First-principles data

* ZnCuAgSiSe4 (I-4): DFT-PBEsol atomic volume 22.2 Å^3/atom
* Sn7Ge2Si5 (R3m): PET-OMAD-S (machine-learned potential) atomic volume 27.3 Å^3/atom
* BiPd9Fe2 (P4/mmm): DFT-PBEsol density of states within about 0.4 eV of the Fermi energy 0.895 states/eV per atom, spin polarization near the Fermi level -41.00 %, largest single-site spin moment (m_max) 3.386 Bohr magnetons
* Zn4Mg2SeTe5 (P3m1), on the lattice of Cd2Zn4SeTe5: DFT-HSE06 calculated E_g^dir 1.624 eV
* β-Cr2N (P-31m): optB86b-vdW density of states within about 0.2 eV of the Fermi energy 1.073 states/eV per atom
* rhombohedral BiBaO3, -2% uniaxial strain along [0001]: DFT-r2SCAN atomic volume 16.5 Å^3/atom; vs expt.: unstrained BiBaO3 (R-3): volume 16.58 Å³/atom (diffraction)
* InS (Pnnm): GLLB-SC calculated E_g^dir 2.989 eV; vs expt.: smallest direct gap 2.44 eV (single crystal, 300 K, optical measurements)
* Cu2DyLaSi2 (P-3m1): HISS calculated energy gap 0.00 eV
* wurtzite-stannite SnHgAg2Se4, +2% uniaxial strain along [010]: DFT-HSE06 calculated E_g^dir 0.458 eV
* CaRh3Ge2 (P6/mmm), -1% uniaxial strain along [0001]: HISS calculated energy gap 0.00 eV
* Ba2TiO3F2 (P4/nmm): SevenNet-l3i5 (machine-learned potential) atomic volume 16.3 Å^3/atom
* NiGe2P3 (Cm): SCAN atomic volume 18.5 Å^3/atom
* MoCrO6 (P4/mmm), at 2.5 GPa: DFT-PBEsol atomic volume 12.5 Å^3/atom
* C4H12Cl2PtS2 (P21/c), at 1.5 GPa: rVV10 (remark: doubtful: two programs disagree under rVV10) m_h* (harmonic average over directions) 8.503 m0
* Ruddlesden-Popper SnSr2O4 (I4/mmm): vdW-DF-C09 atomic volume 15.1 Å^3/atom
* Ni4AuFe2 (Imm2): BEEF-vdW net magnetization 1.12 μB per atom